Calculated properties

With DFT-PBE, we obtain for lead sulphide (Fm-3m) (lattice parameters set to PbSe values) a computed min. direct gap of 0.779 eV. Measurements on unstrained PbS (rocksalt, Fm-3m) find a smallest direct gap of 0.41 eV (300 K).

With GFN1-xTB (tight binding), we obtain for InGa3N4 (Cm) (+1% biaxial strain in the (100) plane) a strain-induced change in total energy of 1.606 meV atom⁻¹ and an avg. in-plane stress (+ = tension) of 1.808 GPa.

With DFT-r2SCAN, we obtain for Li4CaMgSi2 (R3m) (-1% biaxial strain in the (0001) plane) an electronic density of states near the Fermi level (within about 0.2 eV) of 0.127 states/eV per atom.

Calculations on In3AlAs4 (Cm) (-0.5% (001) biaxial strain) with DFT-PBEsol yield a longest In bond length in the first coordination shell of 2.654 Å and a lattice strain perpendicular to the (001) planes of 0.462 %.

With PBE0@PBE, we obtain for 6H-germanium carbide (P63mc starting geometry (form 2)) a computed min. direct gap of 5.157 eV.

With AM05, we obtain for Ga2AlAs3 (Cm) (remark: doubtful: it includes the strain energy of another functional's geometry) a ΔH_f of -0.34 eV per atom.

Calculations on SnCO4 (I-4) with DFT-PBE yield a cell length a of 4.842 Å, a c lattice constant of 6.725 Å, a mass density of 4.101 g/cc, a mean nearest-neighbour distance of 1.504 Å, a shortest Sn–X distance (X in the first shell) of 2.000 Å and a longest Sn bond length in the first coordination shell of 2.000 Å.

With DFT-PBE, we obtain for RuCoAl2 (P4/mmm) (9 GPa) a volume of 12.2 Å^3/atom.

With DFT (LDA), we obtain for Co3NiSi8 (Cmmm) a volume of 12.4 Å^3/atom.

Calculations on LaGa2 (P6/mmm) with DFT-PBEsol yield a volume of 23.3 Å^3/atom. In the lab, it shows a volume of 23.79 Å³/atom (diffraction).

With DFT-PBE, we obtain for MgZnO2 (Pmn21) a longest O bond length in the first coordination shell of 2.012 Å.

With MACE-MPA-0+D3(BJ) (machine-learned potential), we obtain for InGaSeTe (R3m) an elastic modulus C44 of 9.87 GPa and a Hill-averaged Poisson ratio of 0.277.